G₀W₀@r2SCAN, plus r2SCAN's shift by spin-orbit coupling predicts that rock-salt SrTe (geometry: r2SCAN-rVV10) has a calculated Eg (direct) of 3.87 eV. As measured, it has a smallest direct gap of 3.6 eV (optical spectroscopy).
MACE-MPA-0 (a learned potential that was trained on PBE), at its own relaxed structure and not DFT's gives AuSe in C2/m a formation energy per atom of -0.12 eV per atom. In the lab, it shows a formation enthalpy of -8.361 kJ/mol (powder, 298.15 K, EMF of solid-state galvanic cells).
r2SCAN+rVV10 predicts that barite-type KClO4 has a cohesive energy (Ec) of 3.07 eV per atom.
DFT (PBEsol) gives kagome Sn2Fe3 in R-3m a magnetization M of 1.19 Bohr magnetons per atom. In experiments on it, the net moment is 1.18 μB/atom (roughly, at 5 K).
BEEF-vdW predicts that rutile MnF2 in P42/mnm (remark: in its own antiferromagnetic order) has a magnetization M of 0.00 Bohr magnetons per atom.
rev-vdW-DF2 gives LuNiC2 in Amm2 a V/N of 11.4 Å3/atom.
rVV10 gives AlOCl in Pmmn a formation energy per atom of -2.54 eV per atom. Measurements on it find a formation enthalpy of -794.8 kJ/mol, or -2.746 eV/atom (powder, 298 K, solution calorimetry).
r2SCANh gives tetragonal spinel Mn3O4 (remark: without LO-TO splitting) a highest phonon wavenumber at q = 0 (without LO–TO splitting) of 664 cm^-1. When Mn3O4 (I41/amd) is measured, the highest zone-centre phonon is 660 cm⁻¹ (tetragonal spinel, single crystal, 300 K, Raman scattering).